Simulation summary

Calculations on BaSrHfS4 in Cmcm with PBEsol yield a ΔEf of -1.9 eV per atom.
Calculations on AlCo2Sc2 in Immm with PET-OMat-S (machine-learned potential) yield a ΔEf of -0.5 eV per atom.
With rVV10, we obtain for tetradymite-type Sb2SeTe2 (remark: doubtful: it includes the strain energy of another functional's geometry) a ΔEf of -0.2 eV per atom.
Calculations on Pd3Te8 in R-3 with MS0 yield a ΔEf of -0.3 eV per atom.
With PBEsol, we obtain for Hf5Se4 in I4/m a ΔEf of -1.0 eV per atom.
Calculations on FeTi2LaO6 in R3 with vdW-DF-C09 (remark: doubtful: it includes the strain energy of another functional's geometry) yield a ΔEf of -3.0 eV per atom.
Calculations on B2 RuTi in Pm-3m with PBEsol yield a ΔEf of -0.8 eV per atom. When RuTi (Pm-3m) is measured, the formation enthalpy is -154 kJ/mol, or -0.7981 eV/atom (calorimetry).
With LDA, we obtain for In2Hf2C in R-3m a ΔEf of -0.6 eV per atom.
With BEEF-vdW, we obtain for Sn4MoC5 in P3m1 a ΔEf of 0.8 eV per atom.
Calculations on CuCo7 in P-6m2 with r2SCAN yield a ΔEf of 0.0 eV per atom.
With SevenNet-l3i5 (machine-learned potential), we obtain for ZnLi2GeSe4 in I-42m a ΔEf of -0.8 eV per atom.
Calculations on Ni3CoGeSi3 in R3 with rMS-RPBEl (remark: doubtful: it includes the strain energy of another functional's geometry) yield a ΔEf of -0.4 eV per atom.
Calculations on AlNaSe2 in I4/mcm with optPBE-vdW yield a ΔEf of -1.1 eV per atom.
With LDA, we obtain for MoZr4N3 in P6_3/mmc (remark: doubtful: it includes the strain energy of another functional's geometry) a ΔEf of -1.5 eV per atom.
Calculations on GaInCu2Se4 in I-4 with HSE06 yield a ΔEf of -0.5 eV per atom.
Calculations on WPtSe2Te2 in P-3m1 with HSE06 (remark: doubtful: it includes the strain energy of another functional's geometry) yield a ΔEf of -0.2 eV per atom.